Calculated properties

monoclinic ZnS (zinc(II) sulfide) in Cm, Cd incorporated on the Zn sublattice (site 2 of 5), 1 of 15 replaced by DFT (PBEsol) => lattice parameter a 6.597 Å, lattice constant b 3.808 Å, c-axis lattice parameter 15.74 Å, avg. dopant–NN distance (4 neighbors) 2.489 Å, lattice volume change on a per-atom basis 1.529 %
rhombohedral PbSnSSe in R3m by DFT (PBEsol) => lattice parameter a 4.188 Å, c-axis lattice parameter 20.52 Å, D_calc 6.983 g cm⁻³, avg. NN distance r_NN 2.925 Å, minimum nearest-neighbour distance 2.887 Å
2H-AgGaO2 in P63/mmc, Sn substituting for Ga, 12.5% Sn by DFT (PBEsol) => lattice parameter a 3.020 Å, c-axis lattice parameter 12.52 Å, avg. dopant–NN distance (6 neighbors) 2.080 Å, lattice volume change on a per-atom basis 3.638 %
Sb4S3Te3, sheet by DFT (PBE) => lattice parameter a 4.117 Å, lattice constant b 7.117 Å, height difference Δz between the highest and lowest atoms 7.200 Å
rhombohedral Al2CTe in R3m by DFT (PBE) => lattice parameter a 3.663 Å, c-axis lattice parameter 20.21 Å, D_calc 4.105 g cm⁻³, avg. NN distance r_NN 2.158 Å, minimum nearest-neighbour distance 1.947 Å
GaAlO3 in P1 by DFT (PBE) => lattice parameter a 3.011 Å, lattice constant b 5.793 Å, c-axis lattice parameter 6.276 Å
tetragonal Ge2SiN4 in I-42d, Bi incorporated on the Ge sublattice, 1 of 8 replaced by DFT (PBE) => lattice parameter a 6.920 Å, c-axis lattice parameter 6.722 Å, avg. dopant–NN distance (4 neighbors) 2.197 Å, lattice volume change on a per-atom basis 4.930 %
trigonal Hf2TiC3 in P-3m1 by DFT (PBE) => lattice parameter a 3.223 Å, c-axis lattice parameter 7.859 Å
cubic Cd4S3Se in P-43m by DFT (PBE) => lattice parameter a 6.002 Å
triclinic Ir7Pt in P-1, Ga incorporated on the Pt sublattice, 1 of 4 replaced by DFT (PBE) => lattice parameter a 2.745 Å, lattice constant b 4.750 Å, c-axis lattice parameter 9.099 Å, avg. dopant–NN distance (12 neighbors) 2.741 Å, lattice volume change on a per-atom basis -0.219 %
PtCoO2 in R-3m, Cu substituting for Co, 25% Cu by DFT (PBEsol) => lattice parameter a 2.825 Å, c-axis lattice parameter 17.83 Å, avg. dopant–NN distance (6 neighbors) 1.969 Å, lattice volume change on a per-atom basis 1.828 %
hexagonal Ge3Si3N8 in P-6, Al incorporated on the Ge sublattice, 1 of 6 replaced by DFT (PBEsol) => lattice parameter a 7.859 Å, c-axis lattice parameter 2.991 Å, avg. dopant–NN distance (4 neighbors) 1.843 Å, lattice volume change on a per-atom basis 0.353 %
trigonal GaAlP2 in P3m1, O incorporated on the P sublattice (next to 3 Al and 1 Ga), 1 of 18 replaced by DFT (PBEsol) => lattice parameter a 3.801 Å, c-axis lattice parameter 6.345 Å, avg. dopant–NN distance (4 neighbors) 2.187 Å, lattice volume change on a per-atom basis -2.256 %
hexagonal NaMo3S3 in P6_3/m by DFT (PBE) => lattice parameter a 8.523 Å, c-axis lattice parameter 4.432 Å
In (indium metal), slab model of the (0001) surface, roughly 8 angstroms thick by DFT (PBEsol) => lattice parameter a 3.302 Å, avg. NN distance r_NN 3.272 Å, height difference Δz between the highest and lowest atoms 5.319 Å
orthorhombic SnO2 (stannic oxide) in Pbca by DFT (PBEsol) => lattice parameter a 5.498 Å, lattice constant b 9.656 Å, c-axis lattice parameter 5.755 Å
monoclinic SnSiO4 in P2_1 by DFT (PBE) => lattice parameter a 5.323 Å, lattice constant b 8.975 Å, c-axis lattice parameter 5.396 Å, D_calc 3.118 g cm⁻³, avg. NN distance r_NN 1.684 Å, lattice angle β of the conventional cell 119.4 °
vulcanite copper(II) telluride in Pmmn by r2SCAN+D3(BJ) => lattice parameter a 3.235 Å, lattice constant b 3.961 Å, c-axis lattice parameter 7.015 Å, D_calc 7.062 g cm⁻³, avg. NN distance r_NN 2.583 Å, mean interlayer spacing ⟨d⟩ 7.015 Å; vs experiment: a = 3.149, b = 4.086, c = 6.946 Å (on the paper's own axes), density 7.09 g/cm³ (orthorhombic, 298 K)
Au (gold), substitutional Ag, 1 of 27 replaced by DFT (PBE) => lattice parameter a 4.155 Å, avg. dopant–NN distance (12 neighbors) 2.931 Å, lattice volume change on a per-atom basis -0.075 %
monoclinic NiP2SnSe6 in C2 by rev-vdW-DF2 => lattice parameter a 6.487 Å, lattice constant b 11.25 Å, c-axis lattice parameter 6.931 Å, D_calc 4.904 g cm⁻³, avg. NN distance r_NN 2.350 Å, lattice angle β of the conventional cell 107.4 °
trigonal CdZnSe2 in P3m1, Cl incorporated on the Se sublattice (next to 1 Cd and 3 Zn), 12.5% Cl-doped by DFT (PBEsol) => lattice parameter a 4.175 Å, c-axis lattice parameter 6.826 Å, avg. dopant–NN distance (4 neighbors) 2.650 Å, lattice volume change on a per-atom basis 2.608 %
rhombohedral SnSi7C8 in R3m by DFT (PBE) => lattice parameter a 3.159 Å, c-axis lattice parameter 62.16 Å
trigonal GeSb4Te4 in P-3m1 by DFT (PBE) => lattice parameter a 4.332 Å, c-axis lattice parameter 17.64 Å
FeB-type manganese monoboride in Pnma by DFT (PBE) => lattice parameter a 5.441 Å, lattice constant b 2.981 Å, c-axis lattice parameter 4.112 Å, D_calc 6.549 g cm⁻³, avg. NN distance r_NN 1.982 Å, minimum nearest-neighbour distance 1.803 Å; vs experiment: a = 5.539, b = 2.962, c = 4.127 Å (single crystal, 295 K, single-crystal X-ray diffraction, on the paper's own axes), density 6.32 g/cm³ (X-ray)